DFT results

Formula; Symmetry; Case; Theory; Remark; Result; measured
RhCo2Sn; P4/mmm; -; HSEsol; without LO-TO splitting; highest-frequency Γ mode without LO–TO splitting 242 cm-1; -
Ag2CuIn; Pmmm, #47; -; DFT-LDA; -; volume 16.0 Å³/atom; -
Zn5Se4Te; R3m, #160; -; DFT (PBEsol); -; Debye temperature (elastic) 261.5 K; -
KInS2; I-4m2; -; DFT (PBEsol); -; Debye temperature (elastic) 232.1 K; -
Ti3TaSi2; Cmmm, #65; -; SevenNet-l3i5 (machine-learned potential); -; "G_Hill 37.48 GPa; aggregate Young's modulus Y (VRH) 103.2 GPa; Hill-averaged Poisson ratio 0.377; v_L (polycrystal) 5.306 km s⁻¹; speed of sound (shear waves, polycrystal) 2.356 km s⁻¹; Debye temperature (elastic) 316.8 K"; -
Cs3SO4F; P-43m; -; vdW-DF3-opt2; -; computed band-gap energy 4.48 eV; -
B32 LiAl; -; under biaxial strain of +2.25% in the (110) plane; DFT (PBEsol); -; "λ_e-ph 0.307; electron mean free path λ (300 K) 11.20 nm"; -
Mg2ZnCd3S2Se4; P1; -; PET-OMat-S+D3(BJ) (machine-learned potential); -; formation energy from the elements -0.86 eV per atom; -
Ag5Al; P4/mmm, #123; under uniaxial strain of -1.5% in the [100] direction; v2-sregTM; -; electronic density of states near the Fermi level (within about 0.2 eV) 0.286 states/eV per atom; -
V2O5; P-1; +1% uniaxial strain along [100]; rVV10; -; lowest optical-branch frequency at the BZ center (negative for an imaginary mode) 73.44 cm-1; -
AgAlO2; P6_3/mmc, #194; -; WC; -; volume 11.1 Å³/atom; volume = 11.09 Å³/atom (diffraction)
Mg2Ir3Zn3; Amm2, #38; -; hybrid DFT (HSE06); -; electronic density of states near the Fermi level (within about 0.2 eV) 0.315 states/eV per atom; -